r2SCAN+D3(BJ) run on P-aurous bromide (remark: doubtful: it includes the strain energy of another functional's geometry) finished: ΔHf = -0.25 eV/atom; vs experiment: formation enthalpy = -14 kJ/mol (powder, 298.15 K, evaluated thermochemical table)
DFT (LDA) run on ScGaAlInO₆ (space group #146), +0.75% uniaxial strain along [0001] finished: lowest zone-center optical phonon frequency (negative if imaginary) = 153.1 cm⁻¹
PET-OMAD-S (machine-learned potential) run on LiMg2Pt (space group Fm-3m) finished: volume = 16.1 Å^3/atom
PBE0@PBE run on zircon-type yttrium orthoarsenate (space group #141), +0.8% uniaxial strain along [100] finished: calculated lowest direct band-gap energy E_dir = 6.389 eV
DFT-PBE run on Ni3Cu3Sn2 (space group Pm), at 9 GPa finished: average DOS within approximately ±0.2 eV of the Fermi level = 0.478 states/eV per atom
PBE+U run on FeCoW₂O₈ (space group #3) finished: maximum local spin moment = 3.577 μ_B
DFT-PBE run on SrPbTi₂O₆ (space group #25), +3.6% uniaxial strain along [010] (remark: doubtful) finished: lattice parameter a = 3.897 Å, c = 4.174 Å, ρ = 6.244 g/cm3, minimum first-shell coordination distance d_min of Ti = 1.791 Å, longest center-to-vertex distance in the Ti coordination polyhedron = 2.046 Å, average Poisson strain = -4.804 %
DFT-PBEsol run on huntite-type LaFe₃B₄O₁₂ (remark: not the ground state; doubtful) finished: direction-averaged hole mass mh (harmonic mean) = 2.989 m_e
DFT-r2SCAN run on RbNaCuBr₄ (space group #119) (remark: doubtful: it includes the strain energy of another functional's geometry) finished: ΔHf = -1.22 eV/atom
DFT-HSE06 run on KLaTi2O6 (space group P4/mmm) finished: calculated energy gap = 3.33 eV
PET-MAD-S 1.6 (machine-learned potential) run on TeMoO6 (space group Cmcm) finished: bulk modulus = 208 GPa
DFT-PBEsol run on vanadium(IV) oxide(R) finished: magnetization M = 0.33 μB per atom